Calculated properties

In experiments on unstrained LiAlO2 (P41212), the volume is 10.43 Å³/atom (345 K, diffraction).
Q: What does DFT (PBE) give for α-lithium aluminate (R3̄m) (biaxial ε_∥ = +1%, (0001) plane)?
A: The average volume per atom is 8.4 A^3/atom.

Experiment gives CuInTe2 (I-42d) a volume of 29.33 Å³/atom (diffraction).
Task: estimate the PET-OMAD-S (machine-learned potential) result for CuInTe2 (R3m).
Answer: average volume per atom 29.6 A^3/atom

Q: What does SevenNet-0 (machine-learned potential) give for PbHgSSe (R3m) (at 1 GPa)?
A: The average volume per atom is 26.0 A^3/atom.

In experiments on La2Zr2O7 (Fd-3m), the volume is 14.26 Å³/atom (diffraction).
Q: What does PET-OMat-S (machine-learned potential) give for La₂Zr₂O₇ (lanthanum zirconate) (Fd3̄m)?
A: The average volume per atom is 14.5 A^3/atom.

Task: estimate the rigid-ion Morse (force field) result for Ba2SrTi3O9 (Pm) (-1.6% biaxial strain in the (001) plane) (remark: doubtful).
Answer: average volume per atom 12.4 A^3/atom

Q: What does rev-vdW-DF2 give for GeSc₄Te₇ (P3̄m1)?
A: The average volume per atom is 29.2 A^3/atom.

In experiments on SnAg3 (Pmmn) at ambient pressure, the volume is 18.49 Å³/atom (diffraction).
Task: estimate the r2SCAN meta-GGA result for SnAg₃ (P6̄m2) (external pressure of 10 GPa).
Answer: average volume per atom 17.7 A^3/atom

Experiment gives La2Si2O7 (P-1) a volume of 13.17 Å³/atom (diffraction).
Q: What does r2SCAN meta-GGA give for La₂Si₂O₇ (lanthanum disilicate) (P2₁/m)?
A: The average volume per atom is 14.8 A^3/atom.

Task: estimate the DFT (PBE) result for Co₂Rh (P3̄m1).
Answer: average volume per atom 12.2 A^3/atom

Q: What does DFT (PBE) give for Ag₃Cl₂Br (Immm)?
A: The average volume per atom is 23.0 A^3/atom.

Q: What does PET-OMAD-S (machine-learned potential) give for ordered W₀.₅Mo₀.₅N (Imm2) (biaxial ε_∥ = +1.6%, (010) plane)?
A: The average volume per atom is 10.1 A^3/atom.

Task: estimate the MACE-MPA-0 (machine-learned potential) result for Pb₄Ge₂Se₄TeS (Amm2).
Answer: average volume per atom 29.0 A^3/atom